[rigid-ion Morse (force field)] ordered Ba0.5Sr0.5ZrO3 in Amm2, #38, -2.4% uniaxial strain along [001]: volume per atom = 14.4 Å³/atom
[PBE+D3(BJ)] Zn2NCl in P3m1: volume per atom = 16.5 Å³/atom
[GGA-PBEsol] In2Ga2AlAs5 in Imm2, +3.6% biaxial strain in the (001) plane: volume per atom = 25.7 Å³/atom
[GGA-PBEsol] PdSe2 in P63/mmc, #194, at 3 GPa: volume per atom = 18.7 Å³/atom [lab value: PdSe2 (Pbca) at ambient pressure: volume 21.20 Å³/atom (diffraction)]
[PW91] CsCl-type HgLi in Pm-3m, #221: volume per atom = 17.4 Å³/atom [lab value: volume 17.76 Å³/atom (diffraction)]
[PET-MAD-S 1.6 (machine-learned potential)] Pb2C in Imm2, #44, at 4 GPa: volume per atom = 23.3 Å³/atom
[PW91] ordered Cd0.5Hg0.5Te in P-4m2, #115: volume per atom = 36.6 Å³/atom
[r²SCAN] Rh3ScB in Pm-3m, #221: volume per atom = 13.7 Å³/atom [lab value: volume 13.56 Å³/atom (diffraction)]